DFT results

[DFT-LDA] SnPbCl₆ [Pmma]: volume = 26.0 Å³ per atom
[DFT-LDA] Ga₂AgAs₂ [Cmmm]: formation energy = 0.12 eV per atom
[PBE0] ZnCdTe₂ [P4̄m2]: theoretical smallest direct gap = 2.459 eV
[MACE-MPA-0 (machine-learned potential)] ZrHfAl₄C₅ [R3m]: formation energy = -0.44 eV per atom
[DFT (PBE)] TaSTe, sheet, in-plane ε_xx = ε_yy = +2%: lowest optical phonon at the zone centre (negative if imaginary) = 107.5 cm⁻¹
[PET-MAD-S 1.6 (machine-learned potential)] rhombohedral Sb, biaxial ε_∥ = +0.75%, (112̄0) plane: volume = 32.0 Å³ per atom [experimental value: unstrained Sb (R-3m): volume 29.96 Å³/atom (4 K, diffraction)]
[PBEsol+D3(BJ)] C15 Al₂Lu: theoretical band gap = 0.00 eV [experimental value: band gap 0 eV (a metal, no gap)]
[PET-OMat-S (machine-learned potential)] Ti2MoCu3 [P3m1]: formation energy = 0.15 eV per atom